r2SCAN meta-GGA run on L12 AuCu3 [Pm-3m] finished: density of states within about 0.2 eV of the Fermi level = 0.244 states/eV per atom, mean Fermi velocity = 9.198 10⁵ m/s
rSCAN run on tetragonal CoOsAl2 [P4/mmm] finished: volume = 12.5 Å³/atom
DFT-LDA run on tetragonal Al3SbAs2 [I-4m2] (remark: without LO-TO splitting) finished: top optical phonon = 371 cm-1
DFT (PBEsol) run on B2 RuAl, biaxially strained by -2.25% in the (111) plane, cell otherwise fixed finished: density of states within about 0.2 eV of the Fermi level = 0.728 states/eV per atom, mean Fermi velocity = 5.960 10⁵ m/s, Drude plasma energy (mean over directions) = 8.233 eV, Drude plasma energy (in the basal plane) = 8.284 eV, Drude plasma energy (along c) = 8.129 eV, resistivity times mean free path, ρλ (mean over directions) = 5.319 10⁻¹⁶ Ω m²
PET-OMat-S (machine-learned potential) run on trigonal HfTa2C3 [P-3m1] finished: elastic constant C44 = 219.0 GPa, Poisson's ratio (Hill average) = 0.225, longitudinal speed of sound in a polycrystal = 6.232 km/s, transverse speed of sound in a polycrystal = 3.713 km/s, elastic Debye temperature = 540.4 K
DFT (PBE) run on tetragonal Sc2GaC2 [I4/mmm] finished: energy of formation = -0.43 eV/atom
DFT (PBEsol) run on wurtzite InN [P63mc], -1.6% biaxial strain in the (0001) plane finished: lattice constant a = 3.484 Å, lattice constant c = 5.793 Å, density = 7.027 g/cm³, mean distance to the nearest neighbour = 2.143 Å, shortest distance from In to its first shell of neighbours = 2.143 Å, longest distance from In to its first shell of neighbours = 2.158 Å; vs experiment: unstrained InN (P63mc): density 6.81 g/cm³ (298 K); unstrained InN (hexagonal, P63mc): a = 3.54, c = 5.704 Å
DFT-LDA run on calcite-type MgCO3, +1.6% biaxial strain parallel to (10-10) finished: energy relative to the unstrained cell = 3.268 meV/atom, mean in-plane stress, positive in tension = 3.487 GPa
PET-OMAD-S (machine-learned potential) run on CdTe, -1.5% biaxial strain parallel to (110) finished: energy relative to the unstrained cell = 3.060 meV/atom, mean in-plane stress, positive in tension = -0.963 GPa
DFT (PBEsol) run on hexagonal La2O3, -1.2% [0001] uniaxial strain finished: energy relative to the unstrained cell = 0.673 meV/atom, uniaxial stress, positive in tension = -1.056 GPa
DFT (PBEsol) run on rhombohedral KScO2 [R-3m] finished: density = 3.568 g/cm³, mean distance to the nearest neighbour = 2.281 Å, lattice constant a = 3.206 Å, lattice constant c = 18.20 Å, mean distance from the K site to its 6 nearest neighbours = 2.688 Å; vs experiment: density 3.46 g/cm³ (α-NaFeO2 type, powder), a = 3.22, c = 18.3 Å (α-NaFeO2 type, powder)
PBE0 run on YScGaN3 [P3m1] finished: calculated band gap = 2.55 eV
PBE0 run on w-BN, at a pressure of 9 GPa finished: calculated band gap = 7.30 eV; vs experiment: BN (hexagonal, P63/mmc) at ambient pressure: band gap 5.95 eV (single crystal, direct, estimated from experiment)
DFT (PBE) run on rhombohedral Y2MgB6 [R-3m] finished: density of states within about 0.4 eV of the Fermi level = 0.315 states/eV per atom, shear modulus (Hill average) = 130.1 GPa, Young's modulus (Hill average) = 305.7 GPa, highest zone-centre vibration of the computed cell = 677.6 cm⁻¹, energy of mixing from YB2 and MgB2 in the P6/mmm structure = 33.46 meV/atom, Poisson's ratio (Hill average) = 0.175
SevenNet-0 (machine-learned potential) run on PdCd [P4/mmm] finished: elastic constant C44 = 42.45 GPa, Poisson's ratio (Hill average) = 0.419, longitudinal speed of sound in a polycrystal = 3.675 km/s, transverse speed of sound in a polycrystal = 1.371 km/s, elastic Debye temperature = 178.0 K
revTPSS run on rhombohedral ordered In0.5Ga0.5N [R3m], +3.6% [0001] uniaxial strain finished: calculated band gap = 0.00 eV; vs experiment: In0.5Ga0.5N (alloy, wurtzite, P63mc): band gap 1.75 eV (film, 295 K, optical absorption)
DFT (PBEsol) run on rock-salt ScN [Fm-3m] finished: lattice constant a = 4.466 Å, density = 4.397 g/cm³, mean distance to the nearest neighbour = 2.233 Å, mean distance from Sc to its 6 nearest neighbours = 2.233 Å; vs experiment: a = 4.496 Å (face-centred cubic), density 4.21 g/cm³ (B1)
DFT-LDA run on cubic Y3PbS4 [Pm-3m] finished: volume = 21.1 Å³/atom
r2SCAN meta-GGA run on orthorhombic NbWAl6 [Cmmm] finished: energy of formation = -0.31 eV/atom
HSE06@PBE run on ZnCd3S4 [P-43m] finished: calculated band gap = 2.28 eV
WC run on L12 ScAl3 finished: density of states within about 0.2 eV of the Fermi level = 0.316 states/eV per atom
DFT (PBEsol) run on trigonal ordered Cd0.5Mg0.5S [P3m1] finished: volume = 23.5 Å³/atom
DFT (PBE) run on TaB [Cmcm] finished: density of states within about 0.2 eV of the Fermi level = 0.206 states/eV per atom, mean Fermi velocity = 6.642 10⁵ m/s
DFT (PBEsol) run on cubic B4As3N [P-43m] finished: longitudinal speed of sound in a polycrystal = 8.468 km/s, transverse speed of sound in a polycrystal = 5.381 km/s, elastic Debye temperature = 781.8 K